Computed values

Calculations on MgHg2CdTe4 in I-4 with DFT (LDA) yield a volume of 32.4 Å³/atom.
Calculations on FeLu2KS6 in R-3 with DFT-r2SCAN yield a volume of 24.1 Å³/atom.
With DFT-PBEsol, we obtain for ZnPb2Se2Te in P-3m1 a volume of 26.2 Å³/atom.
With CHGNet 0.3.0+D3(BJ) (machine-learned potential), we obtain for Ba2WO5 in Pnma (+3.6% uniaxial strain along [100]) a volume of 15.9 Å³/atom.
With PET-MAD-S 1.6+D3(BJ) (machine-learned potential), we obtain for AgCsF2 in R-3m a volume of 28.9 Å³/atom.
Calculations on MoSi2-type Ti2Pd in I4/mmm (-1.5% uniaxial strain along [100]) with DFT-PBEsol yield a volume of 15.4 Å³/atom. As measured, unstrained Ti2Pd (I4/mmm) has a volume of 16.00 Å³/atom (diffraction).
With rVV10, we obtain for γ′-Co4N a volume of 10.5 Å³/atom.
With DFT-PBEsol, we obtain for BaCdW2O8 in I-4m2 a volume of 16.7 Å³/atom.
Calculations on RuBaAsO6 in P312 with BLYP (remark: not the ground state) yield a volume of 15.6 Å³/atom.
Calculations on HgSiN2 in I-42d with DFT (LDA) yield a volume of 11.8 Å³/atom.
Calculations on RuLaBa2O6 in P-1 (+0.5% biaxial strain in the (100) plane) with MACE-MPA-0+D3(BJ) (machine-learned potential) (remark: not the ground state) yield a volume of 15.9 Å³/atom. When unstrained RuLaBa2O6 (P-1) is measured, the volume is 15.59 Å³/atom (diffraction).
Calculations on AlCsF4 in P4/mmm with DFT-r2SCAN yield a volume of 15.0 Å³/atom. Measurements on AlCsF4 (P-62m) find a volume of 16.12 Å³/atom (diffraction).
With MACE-MPA-0 (machine-learned potential), we obtain for Al2ZnAgY in I4mm a volume of 19.5 Å³/atom.
With DFT-HSE06, we obtain for MoPt in P-6m2 a volume of 15.0 Å³/atom.
With DFT-HSE06, we obtain for Ir3Ti2Li in P4/mmm a volume of 13.8 Å³/atom.
Calculations on BaGa3Sn in I4mm with HISS yield a volume of 24.7 Å³/atom.
Calculations on ZnLi3 in P-6m2 with rMS-RPBEl (remark: doubtful: the cell isn't fully relaxed) yield a volume of 17.9 Å³/atom.
With PET-OMat-S (machine-learned potential), we obtain for Nb3TaAsN3 in Pmm2 a volume of 12.8 Å³/atom.
Calculations on Ag4CaP2 in Cmmm with DFT-HSE06 yield a volume of 18.5 Å³/atom.
With GFN1-xTB (tight binding), we obtain for Al3GaAs3Sb in R3m a volume of 23.2 Å³/atom.
Calculations on chalcopyrite GaLiTe2 with PET-OMAD-S (machine-learned potential) yield a volume of 29.3 Å³/atom.
Calculations on AlIn3S6 in Cm (at 4 GPa) with r2SCAN+D3(BJ) yield a volume of 20.7 Å³/atom.
With MACE-MPA-0 (machine-learned potential), we obtain for Sn2ZrHfS8 in I-4m2 a volume of 23.7 Å³/atom.
With r2SCAN+rVV10, we obtain for CoSi2N2S2 in C2/m (at 2 GPa) a volume of 14.5 Å³/atom.